CsLaMoO5 (P4/nmm), at 9 GPa
functional: DFT-PBE
volume: 16.3 Å³/atom

YBiSbO4Br (I4/mmm, no. 139), -0.75% (001) biaxial strain
functional: r2SCAN+SOC
computed smallest direct gap: 1.895 eV

theta-TaN (P-6m2), +3.6% uniaxial strain along [0001]
functional: DFT-r2SCAN
volume: 11.0 Å³/atom
experimental value: unstrained TaN (P-6m2): volume = 10.78 Å³/atom (diffraction)

TiCoPtAl (P4mm, no. 99)
functional: DFT-PBEsol
bulk modulus: 197 GPa

CsCl-type RbBr (Pm-3m, no. 221)
functional: DFT-PBEsol
volume: 33.8 Å³/atom
experimental value: RbBr (Fm-3m): volume = 40.65 Å³/atom (diffraction)

Ba2RuSnO6 (P4/mmm, no. 123)
functional: MACE-MPA-0 (machine-learned potential)
energy of formation: -2.08 eV/atom

MnP-type PdGe
functional: DFT-PBEsol
volume: 15.8 Å³/atom
experimental value: volume = 15.75 Å³/atom (diffraction)

Fe3NiB4 (Pm, no. 6)
functional: DFT-PBEsol
net moment: 0.28 μB/atom

BaSrTi2O6 (R3m), -2% biaxial strain in the (0001) plane
functional: DFT-PBEsol
remark: doubtful
static permittivity: 177.5
experimental value: unstrained Ba0.5Sr0.5TiO3 (alloy, Pm-3m): static permittivity = 1164 (dielectric measurement at 1 kHz)

MnTe (Fm-3m)
functional: DFT-PBEsol
remark: not the ground state
density of states within about 0.2 eV of the Fermi level: 0.729 states/eV per atom
mean Fermi velocity: 5.219 10⁵ m/s
spin polarisation near the Fermi level: -36.70 %
largest spin moment on one atom: 3.935 μB
experimental value: MnTe (NiAs type, P63/mmc): ordered moment = 5 μB (for Mn)

TiSiC2 (P63mc, no. 186)
functional: DFT-r2SCAN
remark: doubtful: it includes the strain energy of another functional's geometry
energy of formation: -0.23 eV/atom

ZrVS4 (P-6m2, no. 187), +0.5% (0001) biaxial strain
functional: DFT-PBE
density of states within about 0.2 eV of the Fermi level: 0.335 states/eV per atom
spin polarisation near the Fermi level: -51.76 %
largest spin moment on one atom: 0.812 μB

MgZnO2 (P3m1), +1% biaxial strain in the (0001) plane
functional: PBEsol+D3
energy relative to the unstrained cell: 1.085 meV/atom
mean in-plane stress, positive in tension: 1.521 GPa

WO3 (P4/nmm, no. 129), -1.5% (001) biaxial strain
functional: DFT-PBEsol
lowest optical phonon at the zone centre (negative if imaginary): -111.7 cm⁻¹

Pt3Zn3Sn2 (Pmm2, no. 25), +2% uniaxial deformation along [100]
functional: DFT-PBEsol
volume: 16.4 Å³/atom

ordered Ga0.5Al0.5Sb (P-4m2, no. 115)
functional: DFT (LDA)
volume: 28.5 Å³/atom

MgCdZn4O6 (P2/m, no. 10)
functional: DFT-PBEsol
energy of formation: -1.53 eV/atom

ordered SrZr0.5Ti0.5O3 (Amm2, no. 38)
functional: rigid-ion Morse (force field)
remark: doubtful
lowest optical phonon at the zone centre (negative if imaginary): 93.23 cm⁻¹

Ga3As2Sb (I-4m2, no. 119)
functional: RPBE
elastic constant C44: 41.35 GPa
Poisson's ratio (Hill average): 0.228
Vickers hardness (empirical estimate): 5.068 GPa
longitudinal speed of sound in a polycrystal: 4.374 km/s
transverse speed of sound in a polycrystal: 2.596 km/s
elastic Debye temperature: 286.3 K

GaY5N6 (Cm, no. 8)
functional: DFT-PBE
computed smallest direct gap: 1.008 eV

L10 FePt (P4/mmm), -0.5% biaxial strain in the (001) plane
functional: MEAM (force field)
lowest optical phonon at the zone centre (negative if imaginary): 170.8 cm⁻¹

SnGe (P63mc)
functional: GFN1-xTB (tight binding)
volume: 28.3 Å³/atom

Ba2HgTeO6 (Fm-3m, no. 225)
functional: DFT-PBE
remark: doubtful: it includes the strain energy of another functional's geometry
energy of formation: -1.63 eV/atom

VSe2, atomically thin sheet, uniaxial Δa/a_0 = +3%, with a the shortest lattice vector
functional: DFT-PBE
mean distance to the nearest neighbour: 2.491 Å
height between the outermost atoms: 3.124 Å
shortest distance from V to its first shell of neighbours: 2.491 Å
longest distance from V to its first shell of neighbours: 2.515 Å
transverse strain in the plane: -0.334 %